Calculated properties

- stishovite (SiO2) in P42/mnm: LDA computed E_g (direct) 5.987 eV; vs observed: optical gap = 8.75 eV (single crystal, 290 K, optical absorption threshold)
- Ni2CuSn in Ama2, #40, under biaxial strain of -1.2% in the (001) plane: PET-MAD-S 1.6 (machine-learned potential) atomic volume 12.8 Å³ per atom; vs observed: unstrained Ni2CuSn (Fm-3m): volume = 13.05 Å³/atom (diffraction)
- Ca2TiZrO6 in P4/mmm, at 2 GPa: PET-OMAD-S+D3(BJ) (machine-learned potential) atomic volume 12.2 Å³ per atom
- WMoSi4 in P2, #3, (001) biaxial strain, ε_∥ = -2.4%, ε_⊥ = 0: PET-OMAD-S (machine-learned potential) strain energy per atom 26.57 meV/atom, mean in-plane stress (negative in compression) -14.22 GPa
- NbPBr in P-6m2, #187: r2SCAN (remark: doubtful: it includes the strain energy of another functional's geometry) ΔH_f -0.41 eV atom⁻¹
- ZnGeBr5Cl, 2D slab: LDA computed energy gap 1.52 eV
- GaAlN2 in Pm, +1.5% biaxial strain in the (100) plane: HSE06@PBE computed energy gap 2.88 eV
- Ge2HfSiN4O2 in P1, #1, +2% uniaxial strain parallel to [010]: PBEsol conduction-band effective mass 0.44 m0